First-principles data

hexagonal Co₆HfGe₄ [P6̄m2, hexagonal]
functional: PET-OMat-S (machine-learned potential)
frequency of the lowest Γ-point optical mode (negative values denote imaginary frequencies): 68.82 cm⁻¹

tetragonal AuBSe₂ [I4̄2d, tetragonal]
functional: r2SCAN meta-GGA
remark: doubtful
hole conductivity effective mass (directional harmonic mean): 0.557 m0

monoclinic Ag₉Cu₃Sn₄ [Pm, monoclinic], (010) in-plane biaxial strain of -4.5%
functional: DFT (PBEsol)
calculated Eg: 0.00 eV

monoclinic Bi₄Se₇S [Cm, monoclinic], -0.8% strain applied along the [010] axis
functional: HSE06+D3(BJ)
calculated direct band gap: 1.347 eV

monoclinic HfZrSnS₃Se₃ [Cm, monoclinic]
functional: r2SCAN+D3(BJ)
D_calc: 5.472 g/cm3
average distance from each atom to its closest neighbor: 2.581 Å
a: 19.45 Å
b-axis lattice constant: 3.713 Å
c: 6.065 Å
β angle of the conventional unit cell: 90.92 degrees

Co2In3 [P-3m1]
functional: DFT (PBEsol)
a: 4.331 Å
c: 5.265 Å
D_calc: 8.974 g/cm3
average distance from each atom to its closest neighbor: 2.591 Å

V5CuFe4 [P4/mmm]
functional: DFT (PBEsol)
ΔHf: -0.08 eV/atom

Cs2PdTe2 [Immm]
functional: LAK
hole conductivity effective mass (directional harmonic mean): 0.760 m0

tetragonal Ti₂Rh [I4/mmm, tetragonal]
functional: rSCAN
remark: doubtful: it includes the strain energy of another functional's geometry
ΔHf: -0.67 eV/atom

rhombohedral Ti₂SSeTe₂ [R3m, rhombohedral], in the Mo₂SSeTe₂ lattice
functional: r2SCAN meta-GGA
density of states within about 0.2 eV of the Fermi energy: 0.588 states/eV per atom

monoclinic Cu₄Ag₂PdIn₃Sn₂ [Pm, monoclinic], +2% strain applied along the [001] axis
functional: r2SCAN meta-GGA
d_max from Sn to its first coordination shell: 3.282 Å
mean ε_trans: -0.727 %

tetragonal Mn₇Pd₉ [I4/mmm, tetragonal]
functional: DFT (PBEsol)
mean atomic volume: 14.0 Å3/atom

triclinic CoMn₂TaO₆ [P1, triclinic]
functional: r2SCAN meta-GGA
electron band mass: 2.52 m0

rhombohedral Y₃Sc₃Ga₂N₈ [R3m, rhombohedral]
functional: DFT (PBEsol)
ΔHf: -1.43 eV/atom

orthorhombic Sr₂Cu₂O₅ [Pbam, orthorhombic]
functional: r2SCAN meta-GGA
mean atomic volume: 12.3 Å3/atom

monoclinic MnCo₄Pd [P2/m, monoclinic]
functional: SevenNet-0 (machine-learned potential)
ΔHf: 0.02 eV/atom

triclinic Zn₂In₂GaGe [P1̄, triclinic], P1̄ atomic arrangement with 33% mixed pairs
functional: HSE06 hybrid DFT
density of states within about 0.4 eV of the Fermi energy: 0.307 states/eV per atom

monoclinic Y₂ScBiS₆ [C2/m, monoclinic]
functional: DFT (PBEsol)
D_calc: 4.783 g/cm3
average distance from each atom to its closest neighbor: 2.642 Å
a: 12.23 Å
b-axis lattice constant: 3.720 Å
c: 9.540 Å
β angle of the conventional unit cell: 93.44 degrees

hexagonal CaPd₃Si₂ [P6/mmm, hexagonal]
functional: SevenNet-l3i5 (machine-learned potential)
ΔHf: -0.79 eV/atom

rhombohedral MgPb₃S₃Se [R3m, rhombohedral]
functional: DFT (PBEsol)
mean atomic volume: 24.3 Å3/atom

NaAlS2 [R-3m]
functional: PET-OMat-S (machine-learned potential)
frequency of the lowest Γ-point optical mode (negative values denote imaginary frequencies): -111.3 cm⁻¹

hexagonal GdGa₂ [P6/mmm, hexagonal], +1% strain applied along the [11̄00] axis
functional: r2SCAN meta-GGA
mean atomic volume: 21.4 Å3/atom
observed: unstrained GdGa2 (P6/mmm): volume = 21.30 Å³/atom (diffraction)

Hg4Se3Te [R3m]
functional: DFT (PBEsol)
calculated Eg: 0.00 eV

cubic Zn₃GeO [Pm3̄m, cubic]
functional: r2SCAN meta-GGA
mean atomic volume: 14.4 Å3/atom

monoclinic SO₃ (sulphur trioxide) [P2₁/c, monoclinic]
functional: rev-vdW-DF2
E_onset (α = 10 μm⁻¹): 6.040 eV
reflectance at 589 nm: 7.924 %
n at 589 nm: 1.784
absorption index k at 589 nm: 0.000
n at 193 nm: 2.450
absorption index k at 193 nm: 0.265

C14H4S12 [P-1], +1.2% biaxial strain in the (010) plane
functional: rVV10
mean atomic volume: 15.4 Å3/atom
observed: unstrained C14H4S12 (P-1): volume = 15.67 Å³/atom (292 K, diffraction)

tetragonal MgCu₂TiSe₄ [I4̄, tetragonal]
functional: MACE-MPA-0 (machine-learned potential)
frequency of the lowest Γ-point optical mode (negative values denote imaginary frequencies): 57.97 cm⁻¹

tetragonal SrCuBi [P4/nmm, tetragonal]
functional: HSE06 hybrid DFT
calculated Eg: 0.00 eV

Sc2InTe [R-3m]
functional: MS2
remark: doubtful: it includes the strain energy of another functional's geometry
ΔHf: -0.75 eV/atom

rhombohedral PbCdSTe [R3m, rhombohedral]
functional: DFT (PBEsol)
remark: without LO-TO splitting
highest optical phonon frequency at Γ: 241 cm⁻¹

cubic Mo₆NiGa [Pm3̄, cubic]
functional: PBEsol+SOC
density of states within about 0.2 eV of the Fermi energy: 0.735 states/eV per atom

monoclinic Ti₂Co₂SiGe [Pm, monoclinic], Pm atomic arrangement with 58% mixed pairs
functional: HSE06 hybrid DFT
remark: doubtful: it includes the strain energy of another functional's geometry
ΔHf: -0.56 eV/atom